PtSbS (P213): calculated and measured properties

Debye temperature. Calculations give 247 K with r²SCAN. Measurements give 256 K (ullmannite-type cubic, ceramic, calorimetric, heat capacity).